DFT results

With PET-OMAD-S (machine-learned potential), we obtain for Cs2PbSnCl6 [P4/mmm] a volume of 34.5 A^3/atom.
With DFT (PBE), we obtain for a neutral Nb-on-Al antisite in full-Heusler NbFe2Al [Fm-3m] (32-atom cell) a mean outward displacement of first-shell atoms from the defect site of -0.020 Å and a largest displacement of a host atom of 0.057 Å.
With DFT (PBEsol), we obtain for WMo2 (001) [I4/mmm] (d_slab = 18.8 Å) an average nearest-neighbor distance ⟨d_NN⟩ of 2.676 Å, an extent of the slab's atomic coordinates along the surface normal of 16.98 Å and a smallest interatomic separation of 2.623 Å.
Calculations on Nb substituting for W in WSnSe4 [P-6m2] (1 in 4) with MACE-MPA-0 (machine-learned potential) (remark: doubtful: it includes the strain energy of another functional's geometry) yield a substitution energy of -1.11 eV.
Calculations on a neutral N vacancy (next to 3 Si) in Zr3Si3N8 [R3] (28-atom cell) with DFT (r2SCAN) yield a total spin moment per cell of 1 Bohr magnetons and a maximum site-projected spin moment of 0.084 Bohr magnetons.
With DFT (PBEsol), we obtain for In4GaP5 [R3m] a C13 of 39.17 GPa, a C33 of 133.8 GPa, a C44 of 30.46 GPa, a Poisson's ratio from the Hill-averaged bulk and shear moduli of 0.286, a H_V (empirical estimate) of 5.215 GPa and an aggregate compressional wave velocity V_P of 4.966 km s⁻¹.
With PET-OMat-S (machine-learned potential), we obtain for VMoN2 [P-3m1] an E_f of -0.81 eV/atom.
Calculations on a 2D slab of WMoS2Se2 [Cm] (3-layer-thick film) with PBE+D3(BJ) (remark: doubtful) yield a m_e* of 0.69 m_e.
With r2SCAN+D3(BJ), we obtain for ZrCl3 [P63/mcm] an a-axis length of 6.344 Å and a unit-cell parameter c of 6.010 Å. When it is measured, a = 6.384, c = 6.134 Å (β).
Calculations on PbSiGe2 [P-4m2] with DFT (PBE) yield a volume of 27.0 A^3/atom.
Calculations on a 2D slab of orthorhombic WTe2 (2-layer-thick film) with PBE+D3(BJ) yield an average nearest-neighbor distance ⟨d_NN⟩ of 2.742 Å, a height difference Δz between the highest and lowest atoms of 11.03 Å and an average spacing between neighboring layers of 6.853 Å.
Calculations on a neutral nitrogen interstitial (N_i) in Ge3Si3N8 [R3] (28-atom supercell, referenced to the pure elements) with MACE-MPA-0+D3(BJ) (machine-learned potential) yield a defect formation enthalpy ΔH_f of 3.06 eV.
With PBE0@PBE, we obtain for the (100) surface of ZrO2 [P42/nmc] (3.6 Å film) an ionization potential of 7.68 eV.
With DFT (PBEsol), we obtain for Na4Pd3AuPb4 [C222] an a-axis length of 9.222 Å, a unit cell dimension b of 10.33 Å and a unit-cell parameter c of 5.637 Å.
Calculations on the (0001) surface of A-type Lu2O3 [P-3m1] (11.5 Å film) with DFT (PBEsol) (remark: doubtful: it includes the strain energy of another functional's geometry) yield a γ_surf of 0.92 J m⁻².
Calculations on FeSi-type RuSi [P213] with r2SCAN0 (remark: doubtful: the step to a band edge, which was taken from another method's bands, may not hold here) yield a calculated bandgap of 1.36 eV. Experiment gives it a band gap of 0.26 eV (electrical transport).
With DFT (PBEsol), we obtain for La2Al3In [Pmm2] an a-axis length of 3.823 Å, a unit cell dimension b of 4.692 Å and a unit-cell parameter c of 8.145 Å.
Calculations on the (100) surface of VWN2 [Imm2] (9.8 Å film) with vdW-DF-C09 yield an average DOS within approximately ±0.2 eV of the Fermi level of 0.467 states/eV per atom.
With DFT (LDA), we obtain for FeCo2Zn [P4/mmm] a magnetization M of 1.31 μB/atom.
Calculations on a neutral vacancy on the bismuth sublattice (V_Bi) in Au2Bi [Fd-3m] (supercell size: 24 atoms, chemical potential limit: Bi-rich) with DFT (r2SCAN) (remark: doubtful: it includes the strain energy of another functional's geometry) yield a defect formation enthalpy ΔH_f of 0.87 eV.
With DFT (PBEsol), we obtain for Zr substituting for Nb (next to 4 C and 1 N) in Nb2Cr2CN [P4mm] (1 in 8) a substitution energy of -0.19 eV.
With PBE+D3(BJ), we obtain for a neutral S-on-Mo antisite (site 3 of 3) in Mo3ReS8 [Pmm2] (24-atom cell) an average DOS within approximately ±0.4 eV of the Fermi level of 0.405 states/eV per atom.
Calculations on NaCl-type BaS (110) (d_slab = 20.2 Å) with MACE-MPA-0 (machine-learned potential) yield a γ_surf of 0.65 J m⁻².
Calculations on a manganese dopant on a titanium site (Mn_Ti) in BaTi2As2O [P4/mmm] (on 1 of 8 sublattice sites) with DFT (PBEsol) yield an a-axis length of 4.000 Å, a unit-cell parameter c of 7.215 Å, a ⟨d⟩ from the doped site to its 2 NNs of 1.968 Å and an atomic volume change ΔΩ/Ω_0 of -0.967 %.